Calculated properties

| Crystal | Symmetry | Case | Method | Remark | Bulk modulus [GPa] | experimental value |
|---|---|---|---|---|---|---|
| hcp Cd | P63/mmc | - | vdW-DF3-opt2 | - | 49 | bulk modulus 46.7 GPa (298 K, isothermal) |
| rock-salt AgCl | Fm-3m | on the r2SCAN structure | AFQMC, under hydrostatic pressure | in a supercell of 8 atoms, carried to the infinite crystal by the RPA | 54 | bulk modulus 44.03 GPa |
| half-Heusler TiCoSb | F-43m | - | HSEsol | - | 175 | - |
| rock-salt YbSe | - | - | optB88-vdW | - | 56 | bulk modulus 61 GPa |
| cubic MnV2O4 | - | - | r²SCAN+U | - | 175 | - |
| CsCl-type LaAg | Pm-3m | - | HSEsol | - | 57 | bulk modulus 48.9 GPa (270 K, from measured elastic constants) |
| NaI | Fm-3m | - | rVV10 | - | 18 | bulk modulus 15 GPa (shock wave) |
| Ca4LaO(BO3)3 | Cm | - | PBEsol | - | 100 | - |